LuAlP2 (space group P3m1)
functional: PBEsol
density ρ: 4.500 g/cm^3
mean nearest-neighbour distance: 2.433 Å
lattice parameter a: 4.073 Å
c-axis length: 6.779 Å
average distance from the Lu site to its 4 nearest neighbors: 2.598 Å

WZ gallium arsenide, +2.4% biaxial strain in the (0001) plane, other dimensions held
functional: r2SCAN
lowest q = 0 optical phonon frequency ν_opt (minus sign if imaginary): 61.97 cm-1

K2NaMnF6 (space group I4/mmm)
functional: PBE+U
heat of formation: -3.0 eV atom⁻¹

Pb3ZrTi2O9 (space group P4mm)
functional: optB88-vdW
CBM effective mass: 0.84 mₑ

Be3Mg (space group P-6m2)
functional: PBEsol
lowest q = 0 optical phonon frequency ν_opt (minus sign if imaginary): 184.6 cm-1

ZnCdW2O8 (space group P2)
functional: SevenNet-l3i5 (machine-learned potential)
atomic volume: 12 Å^3/atom

Hf2Mo3C5 (space group R-3m), +3% biaxial strain in the (0001) plane, other dimensions held
functional: PET-MAD-S 1.6 (machine-learned potential)
E_strain: 39.39 meV/atom
direction-averaged in-plane stress σ_ip (positive for tension): 18.00 GPa

face-centered cubic lithium
functional: PBE
remark: doubtful: the k-mesh, or the interpolation on it, may be too coarse
atomic volume: 20 Å^3/atom
observed: volume 21.35 Å³/atom (diffraction)

Fe2VO5 (space group Cmcm)
functional: PBE+U
atomic volume: 12 Å^3/atom

Na3F2Cl (space group Immm), Immm order
functional: PBEsol
lattice parameter a: 3.475 Å
b-axis length: 5.166 Å
c-axis length: 10.55 Å
density ρ: 2.498 g/cm^3
mean nearest-neighbour distance: 2.354 Å

BaSrRu2O6 (space group Amm2), +0.8% uniaxial strain along [100]
functional: PBEsol
lattice parameter a: 7.520 Å
b-axis length: 3.244 Å
c-axis length: 10.28 Å
density ρ: 6.927 g/cm^3
mean nearest-neighbour distance: 2.112 Å
shortest Sr–X distance (X in the first shell): 2.531 Å

Ga2InN3 (space group Immm)
functional: PET-MAD-S 1.6 (machine-learned potential)
Voigt–Reuss–Hill shear modulus: 117.7 GPa
Hill-averaged Young's modulus: 300.4 GPa
ν_VRH: 0.276
speed of sound (longitudinal, polycrystalline): 6.976 km s⁻¹
transverse wave speed c_T in a polycrystalline solid: 3.881 km s⁻¹
Debye temperature derived from elastic moduli: 587.8 K

Ti4S4Te3Se, two-dimensional (2D) nanosheet
functional: PBEsol
work function φ: 4.8 eV

ordered Sn1.5Ge3.5C (space group Cm)
functional: PET-OMAD-S (machine-learned potential)
remark: without LO-TO splitting
ω_max(Γ): 608 cm-1

high quartz (silica)
functional: PBEsol
atomic volume: 14 Å^3/atom
observed: volume 13.23 Å³/atom (diffraction)

LiGaAsCl (space group I212121), +2% biaxial strain in the (010) plane
functional: PBE
E_strain: 1.832 meV/atom
direction-averaged in-plane stress σ_ip (positive for tension): 0.718 GPa

hcp aluminum (space group P63/mmc), +0.5% biaxial strain in the (0001) plane
functional: PET-OMat-S (machine-learned potential)
atomic volume: 17 Å^3/atom
observed: unstrained Al (Fm-3m): volume 16.60 Å³/atom (diffraction)

InBiO2 (space group P63/mmc)
functional: SevenNet-l3i5 (machine-learned potential)
atomic volume: 20 Å^3/atom

Pt3Cd3AlAs (space group Pmm2)
functional: PBEsol
density of states within about 0.2 eV of the Fermi energy: 0.279 states/eV per atom

rhombohedral potassium niobate
functional: r2SCAN
atomic volume: 13 Å^3/atom
observed: KNbO3 (P4mm): volume 12.98 Å³/atom (diffraction)

BVO4 (space group I-4), at 4 GPa
functional: GW (G0W0 from PBEsol)
computed electronic band gap: 5.2 eV

D019 Fe3Sn, spins ferromagnetic
functional: AM05
magnetization M: 1.7 Bohr magnetons per atom
observed: Fe3Sn (P63/mmc): saturation moment per atom 1.7 μB (single crystal, 2 K, SQUID magnetometry)

Hf2CoRu3Si4 (space group C222)
functional: MACE-MPA-0 (machine-learned potential)
atomic volume: 15 Å^3/atom

Mg2Ni (space group Fm-3m)
functional: LAK
remark: doubtful: it includes the strain energy of another functional's geometry
ΔE (vs. P6222 phase): 277.3 meV/atom

Mo2SSe2Te (space group P3m1), P3m1 order with 4% unlike pairs
functional: PBE+D3(BJ)
atomic volume: 20 Å^3/atom

GeSSe (space group P3m1)
functional: PBE+D3(BJ)
lattice parameter a: 3.505 Å
c-axis length: 5.853 Å
density ρ: 4.897 g/cm^3
mean nearest-neighbour distance: 2.480 Å
observed: GeSSe (α): density 4 g/cm³

CsInO2 (space group P63/mmc), at 16 GPa
functional: PBEsol
lattice parameter a: 3.289 Å
c-axis length: 12.58 Å
density ρ: 7.883 g/cm^3
mean nearest-neighbour distance: 2.341 Å
shortest Cs–X distance (X in the first shell): 2.802 Å
largest Cs–ligand distance in the first coordination shell: 2.802 Å

Ga3ScO6 (space group R-3), R-3 order with 50% unlike pairs
functional: r2SCAN
CBM effective mass: 0.32 mₑ

WMnP2Br2 (space group P-6m2)
functional: PBEsol
density of states within about 0.2 eV of the Fermi energy: 0.385 states/eV per atom
spin polarization near E_F: -40.25 %
max. atomic spin moment m_s: 4.227 μ_B

CoZnOS (space group P3m1), -1.2% biaxial strain in the (0001) plane
functional: PBE
density of states within about 0.2 eV of the Fermi energy: 0.351 states/eV per atom
mean Fermi velocity ⟨v_F⟩: 1.820 10⁵ m/s
spin polarization near E_F: -72.50 %
max. atomic spin moment m_s: 2.534 μ_B

ordered MnTe0.5Se0.5 (space group R-3m)
functional: PBEsol
lowest q = 0 optical phonon frequency ν_opt (minus sign if imaginary): 79.61 cm-1

ordered Si0.5Ge0.5 (space group I-4m2), -2.4% biaxial strain in the (001) plane
functional: Tersoff (force field)
atomic volume: 21 Å^3/atom